Calculations on wolframite-type magnesium molybdate (-3.6% equibiaxial strain in (001)) with HISS yield a computed smallest direct gap of 4.708 eV. In experiments on MgMoO4 (C2/m), the optical gap is 4.97 eV (the energy at which the edge's Urbach tails converge, from 100 to 500 K, by optical absorption, on a single crystal).

Calculations on ScAl3N4 in P3m1, No. 156 (+1% equibiaxial strain in (0001)) with r2SCAN yield a computed smallest direct gap of 3.438 eV.

Calculations on LiSr4B3N6 in Im-3m, No. 229 with LDA yield a computed smallest direct gap of 3.118 eV.

With HSE06, we obtain for lithium triniobate in Cm, No. 8 (P = 2 GPa) a computed smallest direct gap of 3.933 eV. As measured, LiNb3O8 (P21/c) at ambient pressure has a band gap of 3.71 eV (powder, diffuse reflectance).

Calculations on NaLiSO4 in I-4 (on the lattice of NaLiSeO4) with SCAN0 yield a computed smallest direct gap of 8.344 eV.

With HSE06, we obtain for RbMgBiBr6 in P312, No. 149 (in the CsMgBiBr6 lattice) a computed smallest direct gap of 4.464 eV.

Calculations on LaMoN3 in Ama2, No. 40 (in the YMoN3 lattice) with WC yield a computed smallest direct gap of 1.317 eV.

With PBEsol, we obtain for Ga2PAs in P21/m, No. 11 a computed smallest direct gap of 0.363 eV. When GaP0.5As0.5 (alloy, F-43m) is measured, the smallest direct gap is 2.04 eV (polycrystal, 1e+17 carriers per cm³, 300 K, electroreflectance).

With HSE12s+SOC, we obtain for In4BAs2PSb2 in Cm a computed smallest direct gap of 0.368 eV.

With r2SCAN, we obtain for Mg3Hg3Se2S4 in Cm, No. 8 (in the Cd3Hg3Se2S4 lattice) a computed smallest direct gap of 1.168 eV.

With r2SCAN, we obtain for MgZnO2 in P-6m2 a computed smallest direct gap of 2.548 eV. In the lab, MgZnO2 (alloy, P63mc) shows a band gap of 4.5 eV (film).

Calculations on In2Ga2PAs3 in P3m1, No. 156 with GW (G0W0 from r²SCAN) yield a computed smallest direct gap of 0.541 eV.

With sX-LDA, we obtain for Mg2CdZnO4 in P-4m2 a computed smallest direct gap of 2.781 eV.

With PBEsol, we obtain for BiGaF6 in R-3, No. 148 (in the BiInF6 lattice) (remark: doubtful: a control may not isolate what it is meant to, or may not be quite as described) a computed smallest direct gap of 4.978 eV.

With TM, we obtain for HgZn4Te5 in I-4m2, No. 119 a computed smallest direct gap of 1.025 eV.

With r2SCAN, we obtain for wurtzite ZnSe in P63mc (+0.5% uniaxial strain along [11-20]) a computed smallest direct gap of 1.900 eV. Experiment gives unstrained ZnSe (wurtzite, P63mc) a band gap of 2.8 eV.

Calculations on MgAsPN4 in Cc with SCAN yield a computed smallest direct gap of 3.208 eV.

Calculations on Sr4Sb2O in I4mm, No. 107 (-1.2% equibiaxial strain in (001)) with HSE06 yield a computed smallest direct gap of 1.684 eV.

Calculations on BaLa2ZnTe5 in I4/mcm, No. 140 with r2SCAN yield a computed smallest direct gap of 0.596 eV.

Calculations on In3AlP2Sb2 in P3m1 with HISS yield a computed smallest direct gap of 0.462 eV, a hole mass (harmonic mean over directions) of 0.171 m_e, a shear modulus (Hill average) of 31.92 GPa, a Young's modulus (Hill average) of 81.71 GPa, an elastic constant C11 of 104.9 GPa and an elastic constant C12 of 40.20 GPa.

Calculations on c-Zr3N4 in I-43d (-1% biaxial strain in the (001) plane) with Hartree-Fock yield a computed smallest direct gap of 8.449 eV. In the lab, unstrained Zr3N4 (cubic Th3P4 type, I-43d) shows a band gap of 1.6 eV (direct; spectroscopy combined with theory, soft X-ray spectroscopy).

With HSE06, we obtain for half-Heusler HfPtGe in F-43m a computed smallest direct gap of 2.015 eV, a hole mass (harmonic mean over directions) of 0.310 m_e, a shear modulus (Hill average) of 72.52 GPa, a Young's modulus (Hill average) of 189.8 GPa, an elastic constant C11 of 234.8 GPa and an elastic constant C12 of 131.0 GPa.

With B1WC, we obtain for KSbS2 in C2/c, No. 15 (+0.75% [010] uniaxial strain) a computed smallest direct gap of 2.477 eV. Experimentally, unstrained KSbS2 (C2/c) has a band gap of 1.67 eV (polycrystal, 300 K, database entry flagged as not calculated).

Calculations on GaNbO4 in F-43m (+1.5% uniaxial strain along [110], other dimensions held) with r²SCANh yield a computed smallest direct gap of 6.388 eV.